{"compound": "Ga3Ni8LiO16", "space_group": "C2", "method": "r2SCAN meta-GGA", "remark": "the magnetic order is undecided", "max. atomic moment [μB]": 1.51, "net magnetization [T]": 0.43, "magnitude of the spin polarisation P at the Fermi energy [%]": 100, "energy change from FM to the most stable non-FM ordering [meV per magnetic atom]": 2.9}
{"compound": "Cd3Y2Na2", "space_group": "I4/mmm", "method": "r²SCAN+rVV10", "density [g cm⁻³]": 4.95, "energy relative to competing phases [meV/atom]": 73, "E_coh per atom [eV/atom]": 2.34, "Fermi-level density of states [per eV per atom]": 0.68}
{"compound": "Yb3AsN", "space_group": "Pnma", "method": "r2SCAN meta-GGA", "total magnetic moment per atom [μB per atom]": 0.00}
{"compound": "LiGe2N3", "space_group": "Cmc21", "method": "HSE06 hybrid DFT", "theoretical bandgap energy [eV]": 4.38, "experiment": "band gap 4.16 eV"}
{"compound": "CaCsSb", "space_group": "P4/nmm", "method": "r²SCAN+rVV10", "mean atomic volume [Å³ per atom]": 42.6}
{"compound": "Y4GaTe3", "space_group": "P4122", "method": "r2SCAN meta-GGA", "density [g cm⁻³]": 5.80, "energy relative to competing phases [meV/atom]": -5, "E_coh per atom [eV/atom]": 4.68, "Fermi-level density of states [per eV per atom]": 0.31}
{"compound": "Co2Mo3Si3", "space_group": "Pm", "method": "r2SCAN meta-GGA", "remark": "the magnetic order is undecided", "max. atomic moment [μB]": 0.97, "net magnetization [T]": 0.00, "magnitude of the spin polarisation P at the Fermi energy [%]": 0.00, "energy change from FM to the most stable non-FM ordering [meV per magnetic atom]": -2}
{"compound": "(010) Ir2Nb3B4 surface", "space_group": "Immm", "method": "r2SCAN meta-GGA", "work function [eV]": 4.81}
{"compound": "PdBa2O3", "space_group": "Immm", "method": "r²SCAN+rVV10", "compression modulus [GPa]": 101}
{"compound": "Ru5OsAl7", "space_group": "I4mm", "method": "r2SCAN meta-GGA", "mean atomic volume [Å³ per atom]": 13.4}
{"compound": "10H-silicon carbide", "space_group": "P3m1", "method": "HSE06 hybrid DFT", "theoretical minimum vertical gap between the valence and conduction bands [eV]": 4.12, "density [g cm⁻³]": 3.24, "energy relative to competing phases [meV/atom]": -276, "experiment": "SiC (4H, P63mc): density 3.2 g/cm³; SiC (cubic, F-43m): smallest direct gap 6.0 eV (300 K)"}
{"compound": "Al3Ca8", "space_group": "C2/m", "method": "r2SCAN meta-GGA", "remark": "the magnetic order is undecided", "total magnetic moment per atom [μB per atom]": 0.05}
{"compound": "Sc5Ge2N3", "space_group": "P4/mmm", "method": "a learned potential, on a structure that the potential relaxed and DFT didn't", "mean atomic volume of the structure optimised with a machine-learned potential and not with DFT [Å³ per atom]": 14.91, "MLIP formation energy (MLIP-relaxed structure, no DFT relaxation) [eV/atom]": -1.333, "MLIP energy above competing phases (MLIP-relaxed structure, no DFT relaxation) [meV/atom]": 281}
{"compound": "Hf6LaN9", "space_group": "P-31m", "method": "HSE06 hybrid DFT", "E_g (HSE06) [eV]": 2.56}
{"compound": "CaGe4", "space_group": "P-3m1", "method": "r2SCAN meta-GGA", "mean atomic volume [Å³ per atom]": 23.5}
{"compound": "ScBeAlC2", "space_group": "P3m1", "system": "neutral Be vacancy, Be-rich", "method": "r2SCAN meta-GGA", "defect formation energy [eV]": 1.93}
{"compound": "WScO4", "space_group": "Cmmm", "method": "r²SCAN+U", "shear modulus μ [GPa]": 102, "tensile modulus [GPa]": 264}
{"compound": "Er3TbBr6", "space_group": "P2/m", "method": "HSE06 hybrid DFT", "remark": "4f levels left out", "theoretical bandgap energy [eV]": 1.17}
{"compound": "Al4GaRu4Ge", "space_group": "Pmma", "method": "r²SCAN-L", "total magnetic moment per atom [μB per atom]": 0.00}
{"compound": "GaPbF5", "space_group": "P212121", "method": "r2SCAN meta-GGA", "total magnetic moment per atom [μB per atom]": 0.00}
{"compound": "(11-3) Ga3Y15TeS11 surface", "space_group": "P1", "method": "r2SCAN meta-GGA", "remark": "on the first side of (11−3), with the saddle 0.17 eV below the gas", "kinetic barrier to dissociative adsorption of NH3 gas with the r2SCAN meta-GGA [eV]": 0.00}
{"compound": "Sn3HfO8", "space_group": "Cmmm", "method": "HSE06 hybrid DFT", "theoretical bandgap energy [eV]": 3.72}
{"compound": "Pb2(PO4)I", "space_group": "P21/c", "method": "an optimally tuned hybrid with spin-orbit coupling", "theoretical bandgap energy [eV]": 4.15}
{"compound": "FeAl2O4", "space_group": "Pm", "method": "r²SCAN+U", "max. atomic moment [μB]": 3.41, "net magnetization [T]": 0.00, "energy change from FM to the most stable non-FM ordering [meV per magnetic atom]": -17}
{"compound": "Bi6GdGe5SbTe14", "space_group": "Cm", "method": "r²SCAN+rVV10", "remark": "the magnetic order is undecided", "total magnetic moment per atom [μB per atom]": 0.26}
{"compound": "(111) RuNi4Y surface", "space_group": "Cmmm", "method": "r2SCAN meta-GGA", "surface energy [J m⁻²]": 2.16}
{"compound": "GdUO4", "space_group": "I41/amd", "method": "HSE06 hybrid DFT", "theoretical bandgap energy [eV]": 2.61}
{"compound": "Al2FeLi3O6", "space_group": "C2/m", "method": "r²SCAN+U", "mean atomic volume [Å³ per atom]": 8.4}
{"compound": "(1-10) Pd15MnAsS15 surface", "space_group": "P1", "method": "r2SCAN meta-GGA", "surface energy [J m⁻²]": 0.88}
{"compound": "Ir11Nd2La2", "space_group": "P-3m1", "method": "r2SCAN meta-GGA", "density [g cm⁻³]": 16.00, "Fermi-level density of states [per eV per atom]": 0.721}
{"compound": "ZnV2N", "space_group": "Cmcm", "method": "DFT (PBEsol)", "shear modulus μ [GPa]": 116, "tensile modulus [GPa]": 290}
{"compound": "(023) GaHf2YN surface", "space_group": "Cmcm", "method": "r2SCAN meta-GGA", "work function [eV]": 3.79}